Computed values

| compound | symmetry | system | theory | remark | result | measured |
|---|---|---|---|---|---|---|
| CuMoO<sub>2</sub> | R-3m | - | r²SCAN+U | - | formation energy -1.4 eV per atom | - |
| CoPd<sub>5</sub> | P4/mmm | - | r2SCAN | - | largest atomic moment 2.29 μB; magnetisation 0.49 T; size of the spin polarisation at Fermi level 66 %; lead of parallel spins over the best other order 17 meV per magnetic atom | - |
| LiTmTa5 | P4/nmm | - | r2SCAN | - | density 12.80 g/cm³; energy above competing phases 52 meV/atom; states at Fermi level 1.12 per eV per atom | - |
| InGeSbO<sub>6</sub> | P312 | - | r2SCAN | - | formation energy -1.7 eV per atom | - |
| Fe<sub>4</sub>Mo<sub>2</sub>O<sub>9</sub> | P-1 | - | r²SCAN+U | - | shear modulus 80 GPa; Young's modulus 212 GPa | - |
| Ag<sub>2</sub>Hg<sub>2</sub>GeO<sub>5</sub> | P-4 | - | r²SCAN+rVV10 | - | magnetic moment 0.0 μB per atom | - |
| ScMoFeRu<sub>3</sub>Ga<sub>2</sub>(010) surface | Cmme | - | PBEsol | - | surface energy 2.2 J/m² | - |
| SrMgTe<sub>2</sub> | P-3m1 | - | HSE06 | - | calculated least direct gap 2.93 eV | - |
| ScW<sub>2</sub>Re<sub>2</sub>C<sub>4</sub>(01-12) surface | P-3m1 | - | r2SCAN | - | surface energy 2.7 J/m² | - |
| La<sub>3</sub>NiAlSe<sub>7</sub> | P6<sub>3</sub> | double counting: following, bands: pbesol, kelvin: 600 | PBEsol+DMFT at 600 K | - | magnetic ions' share of the states at the poorer edge of that gap 18 % | - |
| Sc7N | P63/mmc | - | r2SCAN | - | density 3.18 g/cm³; energy above competing phases 23 meV/atom; cohesive energy 4.65 eV/atom; states at Fermi level 0.64 per eV per atom | - |
| Ga2Ge7 | P-3m1 | - | r2SCAN | - | volume 23 Å³ per atom | - |
| Sc2TcO5 | C2/c | - | r2SCAN | - | largest atomic moment 1.69 μB; magnetisation 0.00 T; lead of parallel spins over the best other order -22.7 meV per magnetic atom | - |
| CaMn3Pd2 | P6/mmm | - | r2SCAN | - | largest atomic moment 4.03 μB; magnetisation 0.00 T; size of the spin polarisation at Fermi level 0.00 %; lead of parallel spins over the best other order -97 meV per magnetic atom | - |
| PbSi<sub>6</sub> | P-3m1 | - | r2SCAN | - | volume 22 Å³ per atom | - |
| BiAlO3 | Pcca | - | r2SCAN | - | density 7.06 g/cm³; energy above competing phases 46 meV/atom; cohesive energy 5.13 eV/atom | BiAlO3 (perovskite, R3c): density = 8.201 g/cm³ (from unit-cell volume) |
| zinc blende InBi | - | - | r2SCAN | - | volume 39 Å³ per atom | InBi (P4/nmm): volume = 29.88 Å³/atom (diffraction) |
| Ce<sub>2</sub>Fe<sub>6</sub>Be<sub>11</sub> | R-3m | compare: mixture | LDA | - | volume in LDA 10.05 Å³ per atom; formation energy in LDA -0.075 eV per atom; largest moment on an atom in LDA 0.00 μB | - |
| BiPtS<sub>3</sub> | C2/m | - | r²SCAN+rVV10 | - | formation energy -0.3 eV per atom | - |
| Ge | P21 | - | r2SCAN | - | magnetic moment 0.0 μB per atom | - |
| Ta<sub>2</sub>O<sub>2</sub>N | P-3 | - | r2SCAN | - | density 11.64 g/cm³; energy above competing phases 112 meV/atom; cohesive energy 7.45 eV/atom; states at Fermi level 0.09 per eV per atom | - |
| AgZn2InSe4 | I-4 | light: sun, lifetime: 1, gap: HSE06, bands: semilocal, shift: -0.25 | AMSET (on r²SCAN's bands) | with an input set by hand | mobility of electrons in the cell 694.2 cm²/(V s); mobility of holes in the cell 41.6 cm²/(V s) | - |
| YCoGaTe<sub>5</sub> | P4/nmm | - | r²SCAN+rVV10 | - | formation energy -0.4 eV per atom | - |
| Mg<sub>5</sub>VO<sub>6</sub> | R-3m | - | r2SCAN | - | bulk modulus 169 GPa | - |